DFT results

hcp Cu (P6<sub>3</sub>/mmc) was studied in PBE, where its volume equals 12.1 Å³/atom. Measurements on Cu (Fm-3m) find a volume of 11.49 Å³/atom (180 K, diffraction). Os substituting for Ru in LiRuN (P63mc) (under +1.6% of biaxial strain in the (0001) plane (on the ordered crystal's own axes), 1 in 8) was studied in PBEsol, where its substitution energy equals 0.69 eV. A neutral S-on-Se antisite (S<sub>Se</sub>) in ordered ZnS<sub>0.5</sub>Se<sub>0.5</sub> (P-4m2) (32-atom simulation cell) was studied in LDA, where its calculated widest gap near the Fermi level equals 1.234 eV and its calculated gap between filled and empty levels equals 1.234 eV. A sheet of 1T-HfS2 (P-3m1) (3 layers) was studied in PET-OMAD-S+D3(BJ) (machine-learned potential), where its cleavage energy equals 0.69 J/m2. Sc<sub>2</sub>Sn<sub>2</sub>Te<sub>5</sub> (Cm) was studied in PBE, where its transverse speed of sound in a polycrystal equals 1.971 km/s and its elastic Debye temperature equals 204.6 K. the FeCo(010) surface (Cmmm) (t<sub>film</sub> = 4.0 Å) was studied in PW91, where its work function equals 3.59 eV. the Al<sub>4</sub>Ba(100) surface (I4/mmm) (t<sub>film</sub> = 11.4 Å) was studied in r2SCAN (remark: doubtful: it includes the strain energy of another functional's geometry), where its surface energy equals 0.83 J/m2. Within SevenNet-l3i5 (machine-learned potential), Pd<sub>2</sub>CoTi<sub>3</sub>Ge<sub>3</sub> (Amm2) is found to have a bulk modulus of 153 GPa.